Calculated properties

Q: What does r2SCAN+rVV10 give for InGa3S4 (space group P21/m)?
A: The shear modulus is 22 GPa and the Young's modulus E is 54 GPa.

Task: estimate the r²SCAN result for SiC7 (space group No. 215).
Answer: net magnetic moment μ 0.00 μ_B/atom

Task: estimate the r²SCAN result for Cs2MgTiSi2 (space group No. 115).
Answer: net magnetic moment μ 0.00 μ_B/atom

Task: estimate the HSE result for GeMoN2S (space group P3m1).
Answer: calculated lowest direct bandgap 2.33 eV, calculated band gap with SOC 1.93 eV, ρ 5.16 g/cm³ and decomposition energy ΔE_d (compound minus competing phases) -6 meV atom⁻¹

Q: What does r2SCAN+rVV10 give for BaSrTi2O6 (space group No. 160)?
A: The ρ is 5.61 g/cm³, the decomposition energy ΔE_d (compound minus competing phases) is 9 meV atom⁻¹ and the atomisation energy per atom is 6.61 eV/atom.

Q: What does r²SCAN give for Li2Cu5S5 (space group No. 194)?
A: The ρ is 4.27 g/cm³, the decomposition energy ΔE_d (compound minus competing phases) is 36 meV atom⁻¹, the atomisation energy per atom is 3.67 eV/atom and the Fermi-level density of states is 0.71 per eV per atom.

Q: What does r²SCAN give for Li2Lu2CO2 (space group R-3m)?
A: The cell volume per atom is 11.6 Å^3/atom.

Task: estimate the r²SCAN result for ScSe (space group P63/mmc) (spin-orbit: if heavy).
Answer: logarithmic average phonon frequency ω_log in r2SCAN, including any spin-orbit correction 18.5 meV and electron–phonon coupling constant times mean square phonon energy (r2SCAN, including any spin–orbit correction) 149 meV²

Q: What does r2SCAN+rVV10 give for LiGe3As3 (space group No. 160)?
A: The ρ is 5.31 g/cm³, the decomposition energy ΔE_d (compound minus competing phases) is 93 meV atom⁻¹, the atomisation energy per atom is 3.39 eV/atom and the Fermi-level density of states is 0.27 per eV per atom.

Task: estimate the optB86b-vdW result for LaN (space group No. 160).
Answer: cell volume per atom 18.5 Å^3/atom
Experiment gives LaN (Fm-3m) a volume of 18.62 Å³/atom (diffraction).

Task: estimate the AMSET (on r2SCAN's bands) result for As2TeO8 (space group P21/c).
Answer: photodiode electron mobility μ_n 74.6 cm²/Vs and μ_h (photodiode) 4.5 cm²/Vs

Task: estimate the r2SCAN+rVV10 result for sulvanite-type Cu3VTe4 (space group No. 215).
Answer: calculated band gap 0.73 eV

Task: estimate the GGA-PBEsol result for TiO (space group P-62m).
Answer: E_f -2.71 eV/atom
In experiments on TiO (Fm-3m), the formation enthalpy is -518.4 kJ/mol (298 K, nonstoichiometric compound).

Task: estimate the r²SCAN result for MoOsB3 (space group No. 186).
Answer: B_0 319 GPa

Task: estimate the Boltzmann equation in PET-MAD, on a structure that the potential relaxed and DFT didn't result for Zr10Rh9CuSn2Bi8 (space group No. 81) (temperature: 300).
Answer: isotropic average of the lattice thermal conductivity κ_l at 300 K from MLP-based BTE calculations 6.34 W/m-K, lattice contribution to the thermal conductivity at 300 K, maximum over all directions (Boltzmann transport, machine-learnt potential) 6.80 W/m-K, LTC in the most thermally resistive direction at 300 K from the phonon Boltzmann equation with MLIP force constants 6.11 W/m-K, lattice thermal conductivity anisotropy ratio κ_max/κ_min at 300 K (BTE, machine-learned potential) 1.11, directionally averaged lattice thermal conductivity κ_L of the isotopically pure crystal at 300 K from the phonon BTE with an ML potential 6.36 W/m-K and average phonon linewidth-to-frequency ratio at 300 K from the Boltzmann transport equation with a machine-learned interatomic potential 0.67 %

Task: estimate the r2SCAN+rVV10 result for MoReS3Cl(010) (space group No. 2).
Answer: surface formation energy 0.61 J/m²

Task: estimate the r2SCAN+rVV10 result for CuMg2InTe4 (space group No. 121).
Answer: ρ 4.84 g/cm³, decomposition energy ΔE_d (compound minus competing phases) 24 meV atom⁻¹ and atomisation energy per atom 3.21 eV/atom

Q: What does r2SCAN+U give for CoNb2O6 (space group No. 136)?
A: The maximum magnetic moment on an individual atom is 2.62 μ_B, the volume magnetization μ_0M is 0.00 T and the energetic preference for ferromagnetism over the lowest-lying alternative ordering is -3 meV per magnetic atom.

Q: What does r2SCAN+rVV10 give for CuGe2P3 (space group No. 44)?
A: The shear modulus is 58 GPa and the Young's modulus E is 144 GPa.

Task: estimate the r²SCAN result for Sr2Sn (space group No. 62).
Answer: shear modulus 16 GPa and Young's modulus E 40 GPa

Task: estimate the r2SCAN+U with the gap of HSE06, with independent particles result for B-V2O5 (space group C2/c).
Answer: film extinction coefficient at 248 nm 1.90 and index of refraction of the film at 248 nm 2.78

Q: What does r²SCAN give for Na2Ni2Co3AlO12 (space group No. 12)?
A: The ρ is 4.11 g/cm³, the decomposition energy ΔE_d (compound minus competing phases) is 26 meV atom⁻¹, the atomisation energy per atom is 4.70 eV/atom and the Fermi-level density of states is 0.03 per eV per atom.

Task: estimate the r²SCAN result for Hf2ZrN4(0001) (space group No. 166).
Answer: IP 6.23 eV

Q: What does r2SCAN+rVV10 give for BiSnTe (space group P-3m1)?
A: The shear modulus is 16 GPa and the Young's modulus E is 42 GPa.